According to HSE, HfWTi2O8 (Cmmm, #65) has a calculated band gap of 0.00 eV. In the lab, unstrained Fe2O3 (α) shows a band gap of 2.2 eV (300 K, indirect). At the GGA-PBEsol level, ferric oxide (Fe2O3) (R-3c, #167) (ε_biax = +2% in the (0001) plane) shows a calculated band gap of 0.00 eV. According to DFT-LDA, a sheet of SnReS2Se2 has a work function of 5.40 eV. At the PBE+D3(BJ) level, ordered MoS0.25Se1.75 (P3m1, #156) shows a mean electron mass of 0.59 electron masses. When unstrained BaVSe3 (P63/mmc) is measured, a = 6.999, c = 5.862 Å (295 K). At the GGA-PBE level, hexagonal BaVSe3 (P63/mmc, #194) (ε_biax = +1.5% in the (0001) plane) shows a lattice constant a of 7.121 Å, a lattice constant c of 5.953 Å, a density of 5.401 g/cm³, a mean distance to the nearest neighbour of 2.732 Å, a shortest distance from Ba to its first shell of neighbours of 3.561 Å and a longest distance from Ba to its first shell of neighbours of 3.627 Å. According to r2SCAN+D3(BJ), molybdenum sulfide selenide (MoSeS) (C2/m, #12) (ε_biax = +2% in the (100) plane, all other strains zero) has a mean distance to the nearest neighbour of 2.455 Å, a shortest distance from Mo to its first shell of neighbours of 2.411 Å and a longest distance from Mo to its first shell of neighbours of 2.545 Å. Experiment gives unstrained SiC (cubic, F-43m) a smallest direct gap of 6.0 eV (300 K). At the GFN1-xTB (tight binding) level, 10H-silicon carbide (P3m1, #156) (+2% strain applied along the [1-100] axis) shows a calculated smallest direct gap of 2.951 eV. According to GGA-PBEsol, BaTi2SnS6 (P4/mmm) has an energy of formation of -1.22 eV per atom. In the lab, Ni (Fm-3m) shows a volume of 10.94 Å³/atom (293 K, diffraction). According to DFT-LDA, Ni (Fm-3m) has a volume of 10.0 Å³ per atom. According to revTPSS, HgBi2 (P6/mmm, #191) has a volume of 29.0 Å³ per atom. At the SevenNet-l3i5 (machine-learned potential) level, tetragonal pentatantalum trisilicide (ε_biax = -0.5% in the (001) plane) shows an energy relative to the unstrained cell of 0.713 meV/atom and a mean in-plane stress, positive in tension of -1.450 GPa. Experiment gives CsCoCl3 (P63/mmc) a = 7.202, c = 6.032 Å (diffraction). At the GGA-PBE level, cesium cobalt trichloride (CsCoCl3) (P63/mmc, #194) (spin-paired calculation) shows a lattice constant a of 7.301 Å, a lattice constant c of 5.813 Å, a density of 3.691 g/cm³ and a mean distance to the nearest neighbour of 2.618 Å. At the PBE+D2 level, rocksalt zinc oxide (remark: doubtful: it includes the strain energy of another functional's geometry) shows an energy relative to the wurtzite structure of 144.5 meV/atom. In experiments on GeO2 (P42/mnm), the volume is 9.26 Å³/atom (diffraction). According to PBE+D3(BJ), β-quartz germanium dioxide has a volume of 16.6 Å³ per atom. According to PBE+D4, YbC6 (P63/mmc, #194) (ε_biax = -0.75% in the (0001) plane) has a density of states within about 0.4 eV of the Fermi level of 0.198 states/eV per atom, an energy relative to the unstrained cell of 3.136 meV/atom and a mean in-plane stress, positive in tension of -6.588 GPa. According to PET-OMat-S (machine-learned potential), β-Ge3N4 (P63/m) (+1% biaxial strain in the (0001) plane) has an energy relative to the unstrained cell of 3.049 meV/atom and a mean in-plane stress, positive in tension of 3.784 GPa. At the GGA-PBEsol level, Cu4SnSiO8 (I-4, #82) shows a volume of 12.1 Å³ per atom. According to MACE-MPA-0 (machine-learned potential), Cu2CrSnS4 (I-42m, #121) (remark: doubtful: it relaxed to a cell whose proportions differ from the given one's by over 8%) has a lowest optical phonon at the zone centre (negative if imaginary) of 61.60 cm⁻¹. At the MACE-MPA-0 (machine-learned potential) level, Ba2AgAuSb2 (P-6m2, #187) shows an elastic constant C44 of 24.57 GPa, a Poisson's ratio (Hill average) of 0.238, a longitudinal speed of sound in a polycrystal of 3.181 km/s, a transverse speed of sound in a polycrystal of 1.865 km/s and an elastic Debye temperature of 194.5 K. According to GGA-PBE, Al2InN3 (Cmc21, #36) (remark: without LO-TO splitting) has a top optical phonon of 693 cm⁻¹. According to GW (G₀W₀@PBE), LaYO3 (P3m1) (at 10 GPa) has a calculated smallest direct gap of 6.179 eV. According to PET-MAD-S 1.6 (machine-learned potential), Si2GeSn (R3m) (+2.4% uniaxial strain along [1-100], other dimensions held) (remark: without LO-TO splitting) has a top optical phonon of 380 cm⁻¹. At the GGA-PBE level, TiCuAl4 (Amm2, #38) (ε_biax = +0.5% in the (001) plane) shows a lattice constant a of 3.885 Å, a lattice constant b of 3.962 Å, a lattice constant c of 11.93 Å, a density of 3.967 g/cm³, a mean distance to the nearest neighbour of 2.732 Å and a shortest distance from Ti to its first shell of neighbours of 2.777 Å. At the GGA-PBEsol level, titanium monoxide (TiO) (P63/mmc, #194) shows a mean Fermi velocity of 2.005 10⁵ m/s and an energy relative to the C2/m structure of 68.46 meV/atom. According to MACE-MPA-0 (machine-learned potential), Ga2Al2N3P (Cm, #8) (remark: without LO-TO splitting) has a top optical phonon of 616 cm⁻¹. According to GGA-PBEsol, ordered Ga0.5Al1.5O3 (Pm, #6) (ε_biax = +0.8% in the (001) plane) has a lattice constant a of 5.337 Å, a lattice constant b of 3.081 Å, a lattice constant c of 6.081 Å, a density of 4.284 g/cm³, a mean distance to the nearest neighbour of 1.887 Å and a shortest distance from O to its first shell of neighbours of 1.742 Å. According to GGA-PBE, InZn3 (Pmm2, #25) (fixed CdZn3 cell) has a calculated band gap of 0.00 eV. At the DFT-LDA level, Mo2C (Pbcn) (at 7.5 GPa) shows a longest distance from C to its first shell of neighbours of 2.085 Å and a change in volume of -2.153 %. At the SevenNet-l3i5 (machine-learned potential) level, copper indium diselenide (CuInSe2) (P-4m2, #115) shows a lowest optical phonon at the zone centre (negative if imaginary) of 49.63 cm⁻¹. According to PBE+D3(BJ), W2Mo2Se7Te (P3m1, #156) (ε_biax = -1.5% in the (0001) plane) has a volume of 19.8 Å³ per atom. According to GGA-PBEsol, La2Pt2GaAs (Imm2, #44) has a density of 10.06 g/cm³, a mean distance to the nearest neighbour of 2.708 Å, a lattice constant a of 4.121 Å, a lattice constant b of 4.194 Å, a lattice constant c of 15.52 Å and a mean distance from the Pt site to its 3 nearest neighbours of 2.496 Å. According to GGA-PBE, corundum-type rhodium(III) oxide (ε_biax = +1.5% in the (10-10) plane, all other strains zero) has a hole mass (harmonic mean over directions) of 2.328 m_e, an energy relative to the unstrained cell of 7.193 meV/atom and a mean in-plane stress, positive in tension of 6.798 GPa.